Calculated properties

Task: estimate the hybrid DFT (HSE06) result for Rb2PtF6 (P-3m1).
Answer: calculated min. direct gap 4.776 eV

Q: What does PBE0@PBE give for BaCaYPO6 (F-43m)?
A: The calculated min. direct gap is 7.125 eV.

Q: What does GW (G0W0 from PBE) give for YSc2InN4 (P2/m)?
A: The calculated min. direct gap is 1.553 eV.

Q: What does PBE0 give for ordered Si0.5Sn0.25Ge0.25 (P31m) (under biaxial strain of -3% in the (0001) plane) (remark: doubtful: the step to a band edge, which was taken from another method's bands, may not hold here)?
A: The calculated min. direct gap is 1.715 eV.

Q: What does DFT (r2SCAN) give for Y6ScInN8 (C2/m) (uniaxial strain ε = +2.4% along [001])?
A: The calculated min. direct gap is 1.116 eV.

Task: estimate the r2SCAN+rVV10 result for BaSrTi2O6 (Fm-3m) (under biaxial strain of +1.5% in the (110) plane).
Answer: calculated min. direct gap 2.018 eV
As measured, BaSrTi2O6 (alloy, Pm-3m) has a smallest direct gap of 3.96 eV (film, optical transmittance).

Q: What does DFT (LDA) give for Sc2Ge2S5 (P-3m1)?
A: The calculated min. direct gap is 0.710 eV.

Task: estimate the DFT (PBEsol) result for Al2PAs (P-4m2).
Answer: calculated min. direct gap 1.334 eV